DFT results

cubic BaHg (Pm-3m, #221); r2SCAN+rVV10; magnetic moment: 0.0 μB per atom
Hf2As3 (P4/nmm); r2SCAN+rVV10; magnetic moment: 0.0 μB per atom
Zn2InPSe2 (R3m); r2SCAN+rVV10; magnetic moment: 0.0 μB per atom
ZnAs2 (P41212); r2SCAN+rVV10; magnetic moment: 0.0 μB per atom
hexagonal YGaO3 (P63cm); r²SCAN; magnetic moment: 0.0 μB per atom
SrIn2O4 (Cmcm); r²SCAN; magnetic moment: 0.0 μB per atom
monoclinic Al₃Fe₂KTe₂ (P2/c, #13); r²SCAN; magnetic moment: 0.0 μB per atom
monoclinic Cs₂HgSiTe₄ (C2, #5); r2SCAN+rVV10; magnetic moment: 0.0 μB per atom
rhombohedral CSc₂Tl (R-3m, #166); r²SCAN; magnetic moment: 0.0 μB per atom
RbGeCl3 (Pnma); r²SCAN; magnetic moment: 0.0 μB per atom
monoclinic AlBi₂FeO₆ (P2₁, #4); r²SCAN; magnetic moment: 0.0 μB per atom
hexagonal CuP₅S₃Y₈ (P6₃/mmc, #194); r²SCAN; magnetic moment: 0.0 μB per atom
rhombohedral BiLaMgO₆Si (R3, #146); r²SCAN; magnetic moment: 0.0 μB per atom
monoclinic Mn₄O₈Rb (C2/m, #12); r²SCAN (remark: the magnetic order is undecided); magnetic moment: 0.0 μB per atom
orthorhombic AsBrCd₂ (Pmc2₁, #26); r2SCAN+rVV10; magnetic moment: 0.0 μB per atom
defect chalcopyrite Al₂HgTe₄; HSEsol; magnetic moment: 0.0 μB per atom
cubic NbTc₂W (Fm-3m, #225); r²SCAN; magnetic moment: 0.0 μB per atom
orthorhombic InPSi₂ (Pca2₁, #29); r2SCAN+rVV10; magnetic moment: 0.0 μB per atom
hexagonal AlB₈Sc₃ (P6/mmm, #191); r²SCAN; magnetic moment: 0.0 μB per atom
monoclinic HfNa₂O₃ (C2/m, #12); r²SCAN; magnetic moment: 0.0 μB per atom
orthorhombic InO₂Sc₃ (Pmmn, #59); r²SCAN; magnetic moment: 0.0 μB per atom
orthorhombic CuO₃Se (Pbca, #61); r2SCAN+U; magnetic moment: 0.0 μB per atom; vs experiment: CuO3Se (Pnma): saturation moment per atom = 0.16 μB (powder, SQUID magnetometry in 1 T)
Li2Sr2Ca2Ge2Te4Se3 (P1); r2SCAN+rVV10; magnetic moment: 0.0 μB per atom
monoclinic BiGdO₇Ti₂ (P2₁, #4); r2SCAN+U (remark: the magnetic order is undecided); magnetic moment: 0.3 μB per atom
monoclinic GeLiMgN₅Si₂ (P2₁, #4); r²SCAN; magnetic moment: 0.0 μB per atom
rhombohedral Ag₅Sb₂ (R-3m, #166); rev-vdW-DF2; magnetic moment: 0.0 μB per atom
rhombohedral IrO₂Pt (R-3m, #166); SCAN; magnetic moment: 0.0 μB per atom
monoclinic Ni₂O₅S (C2/m, #12); r²SCAN; magnetic moment: 0.0 μB per atom
Li2B (Cmcm); rev-vdW-DF2; magnetic moment: 0.0 μB per atom
marcasite-type OsSb₂; r²SCAN; magnetic moment: 0.0 μB per atom
orthorhombic C₄Mo₅N₄Ta₃ (Pmm2, #25); r²SCAN; magnetic moment: 0.0 μB per atom
orthorhombic B₂LaRhRu₂ (Cccm, #66); r²SCAN; magnetic moment: 0.0 μB per atom